Calculated properties

Tl2CaGeS4 (I-42m) | r2SCAN (remark: without LO-TO splitting) | maximum zone-center phonon frequency (no LO-TO splitting): 366 1/cm
Cd<sub>7</sub>MgSSe<sub>7</sub> (P3m1), (0001) in-plane biaxial strain of -1.5%, no out-of-plane cell relaxation | PBEsol (remark: without LO-TO splitting) | maximum zone-center phonon frequency (no LO-TO splitting): 312 1/cm
CuPt<sub>7</sub> (Fm-3m) | HSE06 (remark: without LO-TO splitting) | maximum zone-center phonon frequency (no LO-TO splitting): 208 1/cm
CdHgMgSe<sub>3</sub> (P-4m2) | PET-OMAD-S (machine-learned potential) (remark: without LO-TO splitting) | maximum zone-center phonon frequency (no LO-TO splitting): 299 1/cm
Au<sub>9</sub>CdIn<sub>2</sub> (P-3m1) | PBEsol (remark: without LO-TO splitting) | maximum zone-center phonon frequency (no LO-TO splitting): 143 1/cm
AlGa<sub>5</sub>P<sub>4</sub>Sb<sub>2</sub> (Pmm2) | PET-OMat-S (machine-learned potential) (remark: without LO-TO splitting) | maximum zone-center phonon frequency (no LO-TO splitting): 397 1/cm
CuZn<sub>2</sub> (P4/nmm) | HSE06 (remark: without LO-TO splitting) | maximum zone-center phonon frequency (no LO-TO splitting): 203 1/cm
Bi<sub>3</sub>Ga<sub>3</sub>Se<sub>2</sub>Te<sub>4</sub> (P-1) | PET-OMAD-S (machine-learned potential) (remark: without LO-TO splitting) | maximum zone-center phonon frequency (no LO-TO splitting): 128 1/cm
Hf2ZrPb3 (Cmmm) | PBEsol (remark: without LO-TO splitting) | maximum zone-center phonon frequency (no LO-TO splitting): 197 1/cm
HgMg4Se4Te (Imm2) | HSE06 (remark: without LO-TO splitting) | maximum zone-center phonon frequency (no LO-TO splitting): 313 1/cm
AlCo<sub>4</sub>Nb (F-43m), +1.5% [001] uniaxial strain, lateral dimensions fixed | r2SCAN (remark: without LO-TO splitting) | maximum zone-center phonon frequency (no LO-TO splitting): 387 1/cm
Al<sub>4</sub>CuRh<sub>3</sub> (P4/mmm) | PBEsol (remark: without LO-TO splitting) | maximum zone-center phonon frequency (no LO-TO splitting): 400 1/cm
CuMgPt<sub>6</sub> (Fm-3m) | HSE06 (remark: without LO-TO splitting) | maximum zone-center phonon frequency (no LO-TO splitting): 287 1/cm
Ag<sub>4</sub>Ba<sub>3</sub>Se<sub>6</sub>Sr (Cm), (100) plane strained biaxially by -0.5% | HSE06 (remark: without LO-TO splitting) | maximum zone-center phonon frequency (no LO-TO splitting): 173 1/cm
D022 TaNi3 (I4/mmm), -3.6% biaxial strain in the (001) plane | PBEsol (remark: without LO-TO splitting) | maximum zone-center phonon frequency (no LO-TO splitting): 291 1/cm
Ge<sub>2</sub>NbTi (P2/m) | PBEsol (remark: without LO-TO splitting) | maximum zone-center phonon frequency (no LO-TO splitting): 297 1/cm
Pd<sub>3</sub>Pt<sub>2</sub> (I4/mmm), (110) plane strained biaxially by +1.5% | PBEsol (remark: without LO-TO splitting) | maximum zone-center phonon frequency (no LO-TO splitting): 206 1/cm
AuFe<sub>2</sub>Pd<sub>3</sub> (P4/mmm) | HSE06 (remark: without LO-TO splitting) | maximum zone-center phonon frequency (no LO-TO splitting): 239 1/cm
CsH<sub>2</sub>NaPt (R3m) | SevenNet-l3i5 (machine-learned potential) (remark: doubtful: it relaxed to a cell whose proportions differ from the given one's by over 8%; without LO-TO splitting) | maximum zone-center phonon frequency (no LO-TO splitting): 2527 1/cm
GaIn<sub>2</sub>Sb<sub>3</sub> (P3m1) | PBEsol (remark: without LO-TO splitting) | maximum zone-center phonon frequency (no LO-TO splitting): 203 1/cm
CaGa<sub>2</sub>Pd<sub>2</sub>Sr (P-3m1) | MACE-MPA-0 (machine-learned potential) (remark: without LO-TO splitting) | maximum zone-center phonon frequency (no LO-TO splitting): 173 1/cm
BiH<sub>4</sub>P<sub>3</sub>Ra<sub>4</sub> (R3m) | PET-MAD-S 1.6 (machine-learned potential) (remark: without LO-TO splitting) | maximum zone-center phonon frequency (no LO-TO splitting): 2156 1/cm
rock-salt ScS (Fm-3m), -2.25% uniaxial strain along [001], other dimensions held | rev-vdW-DF2 (remark: without LO-TO splitting) | maximum zone-center phonon frequency (no LO-TO splitting): 370 1/cm
wolframite-type InO<sub>4</sub>V | r2SCAN (remark: without LO-TO splitting) | maximum zone-center phonon frequency (no LO-TO splitting): 827 1/cm [expt.: InO4V (Cmcm): highest zone-centre phonon 918 cm⁻¹ (Raman)]